Simulation summary

ordered W0.5Mo0.5S1.5Se0.5 (Cm, #8), strained +6.75% in shear between [001] and [010] by GW (G0W0 from PBE) => computed direct band gap 2.094 eV
CdBiS2Cl (Pnma, #62), biaxially strained by -3% in the (100) plane, cell otherwise fixed by PET-OMat-S (machine-learned potential) => strain-induced change in total energy 11.90 meV/atom, mean biaxial stress (tension positive) -2.865 GPa
ordered Ge0.75Si0.25 (P-4m2, #115) by LDA => elastic constant C33 137.4 GPa, elastic constant C44 71.08 GPa, isotropic Poisson ratio (VRH) 0.203, Vickers hardness (empirical model) 8.870 GPa, longitudinal wave velocity of the polycrystalline aggregate 5.721 km/s, S-wave velocity of the polycrystalline material 3.491 km/s
CdI2-type MgI2, (0001)-plane biaxial strain: +2.4% by PBE+D3 (remark: doubtful) => lowest zone-center optical phonon frequency (negative if imaginary) 62.77 cm-1
AgAl (P-6m2, #187), (0001)-plane biaxial strain: +2.4% by PET-MAD-S 1.6 (machine-learned potential) (remark: without LO-TO splitting) => highest-frequency Γ mode without LO–TO splitting 241 cm-1
In5BN6 (Pmm2, #25) by optB88-vdW (remark: doubtful: it includes the strain energy of another functional's geometry) => heat of formation -0.15 eV/atom
CsPbI2Br (Pmmm), started as P21/m by HSE03 => computed band gap 2.64 eV
Mo3Fe3Ge2 (Pmmm, #47), -3% [100] uniaxial strain by PBE => magnetization M 0.72 μ_B/atom
ScPb2TaO6 (Amm2, #38), (100)-plane biaxial strain: +3% by PBE => longest Sc–neighbour distance in the first coordination sphere 2.275 Å, lattice strain perpendicular to the (100) planes -1.980 %
ordered Cd0.5Hg0.5Se (P3m1, #156) by PBEsol (remark: doubtful) => elastic constant C44 11.80 GPa, isotropic Poisson ratio (VRH) 0.378, longitudinal wave velocity of the polycrystalline aggregate 3.197 km/s, S-wave velocity of the polycrystalline material 1.415 km/s, θD^el 155.4 K
WS2, sheet, +3% uniaxial strain along a shortest lattice vector by MACE-MPA-0 (machine-learned potential) => lowest zone-center optical phonon frequency (negative if imaginary) 255.7 cm-1
InSbNAs (P3m1, #156), using the InGaNAs cell parameters by r2SCAN (remark: doubtful; without LO-TO splitting) => highest-frequency Γ mode without LO–TO splitting 420 cm-1
AgSe (F-43m, #216) by PET-MAD-S 1.6 (machine-learned potential) (remark: without LO-TO splitting) => highest-frequency Γ mode without LO–TO splitting 165 cm-1
SrZrPt2Ga2 (Imm2), at 0.5 GPa by rev-vdW-DF2 => electronic DOS in a window of about ±0.2 eV centered on the Fermi energy 0.566 states/eV per atom
L10 MgIn, (110)-plane biaxial strain: +2% by PBE => electronic DOS in a window of about ±0.2 eV centered on the Fermi energy 0.431 states/eV per atom, average electron speed at the Fermi level 12.36 10⁵ m/s, strain-induced change in total energy 4.583 meV/atom, mean biaxial stress (tension positive) 1.540 GPa
ordered Sn0.5Ge0.5S0.5Se1.5, two-dimensional (2D) nanosheet by PBEsol (remark: doubtful) => E_vac − E_VBM 5.69 eV
HfMoN2 (P-6m2, #187), using the HfZrN2 cell parameters by r2SCAN (remark: doubtful: the average over energy may be far from the value at the Fermi level itself, and can even change the other way) => electronic DOS in a window of about ±0.2 eV centered on the Fermi energy 0.701 states/eV per atom
PdNiGeSi (Pmn2_1, #31) by PBE => unit cell dimension a 3.477 Å, b-axis lattice constant 5.535 Å, unit-cell edge length c 6.016 Å, D_calc 7.626 g/cm³, average nearest-neighbour interatomic distance 2.391 Å, shortest Pd nearest-neighbour distance 2.349 Å
wittichenite (Cu3BiS3), biaxially strained by -3.6% in the (100) plane, cell otherwise fixed by HSE06 => computed direct band gap 1.264 eV [measured: Cu3BiS3 (P212121): smallest direct gap = 1.18 eV (film, 80 K, optical absorption onset)]
ordered W0.5Mo0.5SSe, two-dimensional (2D) nanosheet by HSE06 => E_vac − E_VBM 5.89 eV
B2 AuZn (Pm-3m, #221) by PBE (remark: doubtful) => average electron speed at the Fermi level 15.21 10⁵ m/s
ordered Hf0.5Ti0.5AsBr, two-dimensional (2D) nanosheet, +2% equibiaxial in-plane strain by PBE (remark: doubtful) => CBM depth below vacuum 3.90 eV
HfSnSi2O8 (I-4m2, #119), -0.5% [001] uniaxial strain by PBEsol => computed direct band gap 2.923 eV
4H-SiC, strained +3.6% in shear between [11-20] and [1-100] by GFN1-xTB (tight binding) => strain-induced change in total energy 6.250 meV/atom, σ_shear 4.925 GPa
rocksalt NaBr, biaxially strained by +2.4% in the (001) plane, cell otherwise fixed by PET-OMat-S+D3(BJ) (machine-learned potential) (remark: without LO-TO splitting) => highest-frequency Γ mode without LO–TO splitting 150 cm-1 [measured: NaBr (Fm-3m): highest zone-centre phonon = 135 cm⁻¹ (film, far-infrared transmission)]
cubic CsPbBr3, -0.8% [111] uniaxial strain by GLLB-SC => hole conductivity effective mass (directional harmonic mean) 0.200 m0 [measured: unstrained CsPbBr3 (Pnma): hole mass = 0.26 m_e (angle-resolved photoelectron spectroscopy)]
MnFe2Co (P2/m, #10), (001)-plane biaxial strain: +2% by MEAM (force field) => volume 11.9 Å³ per atom
YAlO3 (R-3c, #167) by GW (G0W0 from PBE) => computed band gap 7.05 eV
ordered Mg0.25Cd0.375Hg0.375S (P222, #16) by vdW-DF-cx => computed direct band gap 1.045 eV
Li2TaNbO6 (R-3) by MACE-MPA-0+D3(BJ) (machine-learned potential) => heat of formation -2.78 eV/atom
LiAg3Pd2H4 (Amm2, #38), -1% [100] uniaxial strain by r2SCAN => volume 11.2 Å³ per atom
La6ZnSnC2 (P4/mmm, #123) by revPBE => electronic DOS in a window of about ±0.2 eV centered on the Fermi energy 0.898 states/eV per atom